DFT results

Calculations on indium aluminum antimonide (InAlSb2) (R3m) with rSCAN yield a volume of 32.3 Å³/atom. Calculations on double perovskite MgLa2TiO6 with LDA yield a calculated smallest direct gap of 3.300 eV. Calculations on GaGe2BiSe5 (P3m1) with rev-vdW-DF2 yield a volume of 24.4 Å³/atom. Calculations on tantalum pentoxide (Cmmm) with MACE-MPA-0 (machine-learned potential) yield a volume of 14.2 Å³/atom. Experimentally, Ta2O5 (Pmmm) has a volume of 12.73 Å³/atom (diffraction). Calculations on zinc indium telluride (I-4) (biaxial ε∥ = +0.8%, (001) plane) with PBE yield an energy relative to the unstrained cell of 0.498 meV/atom and a mean in-plane stress, positive in tension of 0.295 GPa. Calculations on AlTaO4 (Pbcn) with LDA yield a hole mass (harmonic mean over directions) of 1.422 m_e. Calculations on CdHgSTe (P3m1) (under uniaxial strain of +1% in the [0001] direction) with PBE yield an energy relative to the unstrained cell of 0.489 meV/atom and a uniaxial stress, positive in tension of 0.562 GPa. Calculations on Nb3GeO8 (P4/mmm) with r2SCAN yield a shear modulus (Hill average) of 74.95 GPa, a Young's modulus (Hill average) of 197.4 GPa, an elastic constant C11 of 364.4 GPa, an elastic constant C12 of 236.9 GPa, an elastic constant C13 of 49.66 GPa and an elastic constant C33 of 289.0 GPa. With rev-vdW-DF2, we obtain for a sheet of SnGeSeTe (-1.6% uniaxial strain along a shortest lattice vector) (remark: doubtful) an ionization potential of 4.09 eV. Calculations on a freestanding sheet of NbSSe with LDA yield a lowest optical phonon at the zone centre (negative if imaginary) of 162.6 cm⁻¹. With PBEsol, we obtain for Ag3Zn3Sn2 intermetallic (Pmm2) a density of states within about 0.2 eV of the Fermi level of 0.296 states/eV per atom. With PET-MAD-S 1.6 (machine-learned potential), we obtain for Ga6N2As3Sb (P3m1) a volume of 19.7 Å³/atom. With PBEsol, we obtain for GeSiCSn (Pmm2) a volume of 17.9 Å³/atom. With PBEsol, we obtain for titanium vanadium aluminum carbide (Ti3V3Al2C4) (P-3m1) a volume of 11.5 Å³/atom. Calculations on trigonal Te (P3121) (+1.5% biaxial strain in the (10-10) plane, other dimensions held) with PBEsol+D3 yield an energy relative to the unstrained cell of 4.786 meV/atom and a mean in-plane stress, positive in tension of 1.666 GPa. With MACE-MPA-0 (machine-learned potential), we obtain for B2Al3As3Sb2 (R3m) a bulk modulus of 78 GPa. With r2SCAN, we obtain for copper(II) selenide (F-43m) a volume of 20.1 Å³/atom. When CuSe (P63/mmc) is measured, the volume is 19.31 Å³/atom (diffraction). With PBE0@PBE, we obtain for a freestanding sheet of BiSbSeTe2 (isotropic in-plane strain of -3%) (remark: doubtful) an electron affinity of 3.44 eV. With PBE+D3, we obtain for cubic strontium fluoride a formation energy of -3.96 eV/atom. In experiments on it, the formation enthalpy is -1215 kJ/mol (298 K). Calculations on wurtzite SiGe (P63mc) (-1.2% uniaxial strain along [11-20]) with PET-OMAD-S (machine-learned potential) yield a lowest optical phonon at the zone centre (negative if imaginary) of 67.57 cm⁻¹. Calculations on tungsten vanadium oxide (WV3O8) (Pmmm) with PBE yield a formation energy of -2.26 eV/atom. With rev-vdW-DF2, we obtain for WAl3 intermetallic (I4/mmm) a volume of 15.1 Å³/atom. Calculations on monoclinic zirconia (P21/c) (-1.5% biaxial strain parallel to (010), zero out-of-plane strain) with PBE yield an electron effective mass of 1.33 m_e. With PET-OMAD-S+D3(BJ) (machine-learned potential), we obtain for BaCl2 (Pnma) (-1.2% biaxial strain in the (001) plane) a volume of 26.9 Å³/atom. In experiments on unstrained BaCl2 (Pnma), the volume is 29.24 Å³/atom (diffraction). Calculations on CaTiO2F2 (R3m) with WC yield a calculated band gap of 2.81 eV. With PW91, we obtain for a freestanding sheet of Bi3SbTe6 an electron affinity of 4.31 eV. With r2SCAN, we obtain for cobalt zinc fluoride (Co3ZnF8) (P2/m) a magnetic moment of 0.75 μB/atom. With PBEsol, we obtain for mercury cadmium selenide (HgCdSe2) (P3m1) a volume of 28.6 Å³/atom. Calculations on Au2NiSn3 intermetallic (R-3c) with PBEsol yield a formation energy of -0.20 eV/atom. Calculations on lead zirconium niobium oxide (Pb2ZrNbO6) (P4/mmm) with PBEsol yield a formation energy of -2.27 eV/atom. With LDA, we obtain for CaF2-type nickel disilicide (under uniaxial strain of -2% in the [111] direction) (remark: without LO-TO splitting) a highest zone-center phonon of 361 cm-1. Calculations on PtNiAl2 intermetallic (P21) (biaxial ε∥ = -0.8%, (010) plane) with PBE yield an energy relative to the unstrained cell of 1.649 meV/atom and a mean in-plane stress, positive in tension of -2.455 GPa.